Calculated properties

According to DFT (LDA), tetragonal Hf$_{2}$SnSiO$_{8}$ (I$\bar{4}$m2, no. 119) has a lattice constant a of 6.631 Å, a lattice constant c of 6.323 Å, a density of 7.547 g/cm³, a mean distance to the nearest neighbour of 1.828 Å, a shortest distance from Hf to its first shell of neighbours of 2.033 Å and a longest distance from Hf to its first shell of neighbours of 2.184 Å.

According to MACE-MPA-0 (machine-learned potential), tetragonal Pb$_{2}$FeTaO$_{6}$ (P4/mmm, no. 123) (+2% biaxial strain in the (100) plane) has a volume of 13.6 Å³ per atom.

According to MS2, SrBi2O6 (P-31m) has a volume of 16.2 Å³ per atom. Measurements on SrBi2O6 (P-31m) find a volume of 15.77 Å³/atom (diffraction).

At the rev-vdW-DF2 level, hexagonal MoSeTe (P6$_{3}$mc, no. 186) (at 2 GPa) shows a calculated smallest direct gap of 1.286 eV.

At the MACE-MPA-0 (machine-learned potential) level, monoclinic La$_{3}$Al$_{3}$N$_{2}$O$_{6}$ (Cm, no. 8) (-3% uniaxial strain along [010]) shows an energy relative to the unstrained cell of 6.998 meV/atom and a uniaxial stress, positive in tension of -5.025 GPa.

At the DFT-PBEsol level, monoclinic ScGaS$_{2}$Se (P2/m, no. 10) shows a lowest optical phonon at the zone centre (negative if imaginary) of 54.93 cm⁻¹.

At the DFT-PBEsol level, tetragonal Y$_{2}$O$_{3}$ (P$\bar{4}$2$_{1}$c, no. 114) (+1.6% biaxial strain in the (110) plane) (remark: doubtful) shows a hole mass (harmonic mean over directions) of 2.866 m_e.

According to r²SCAN+D3(BJ), InGa7Se8 (P3m1) has a mean electron effective mass of 0.13 electron masses.